Simulation summary

r2SCAN gives ordered Ga$_{0.75}$Al$_{0.25}$N [Cm] a calculated smallest direct gap of 2.814 eV. As measured, Ga0.75Al0.25N (alloy, P63mc) has a band gap of 3.95 eV (film, 106 nm, 300 K, spectroscopic ellipsometry).

PBEsol+D3 predicts that a sheet of CdCl2 [R-3m] (2 layers) has a calculated smallest direct gap of 3.924 eV. In the lab, bulk CdCl2 (R-3m) shows a band gap of 6.4 eV (single crystal, near-normal-incidence reflectance).

HSE06 predicts that a (100)-oriented alpha-MgH$_2$ surface (6.7 Å thin film) has a calculated smallest direct gap of 4.566 eV.

HSE06@PBE gives a (11$\bar{2}$0)-oriented Ga$_2$AlP$_3$ surface [P3m1] (7.7 Å thin film) a calculated smallest direct gap of 2.278 eV.

WC predicts that the (001) surface of MgO [Fm-3m] (10.5 Å film) has a calculated smallest direct gap of 3.723 eV. In experiments on bulk MgO (Fm-3m), the band gap is 7.7 eV (direct, optical).

HSE06@PBE gives the (111) surface of cubic SrF2 [Fm-3m] (10.2 Å film) a calculated smallest direct gap of 8.383 eV.

revTPSS gives a (11$\bar{2}$0)-oriented hexagonal Y$_2$O$_3$ surface [P$\bar{3}$m1] (7.3 Å thin film) a calculated smallest direct gap of 3.059 eV. Measurements on bulk Y2O3 (cubic, Ia-3) find a band gap of 5.6 eV.

PBE0@PBE predicts that a sheet of Ga2SeS [R3m] (2 layers) has a calculated smallest direct gap of 3.183 eV.

HSE06@PBE predicts that a freestanding sheet of ordered GaTe$_{0.5}$Se$_{0.5}$ [R3m] (thickness 1 layer) has a calculated smallest direct gap of 1.926 eV. Experimentally, GaTe0.5Se0.5 (alloy, monoclinic, C2/m) has a band gap of 1.8 eV (nanostructure, photoluminescence).

PBEsol gives a (11$\bar{2}$0)-oriented GaBNSb surface [R3m] (3.5 Å thin film) a calculated smallest direct gap of 1.562 eV.

PBE0@PBE predicts that a (010)-oriented ordered ZnS$_{0.5}$Se$_{0.5}$ surface [Cm] (3.9 Å thin film) has a calculated smallest direct gap of 4.758 eV.

GLLB-SC gives a sheet of Tl2ClI [Amm2] (1 layer) a calculated smallest direct gap of 3.905 eV.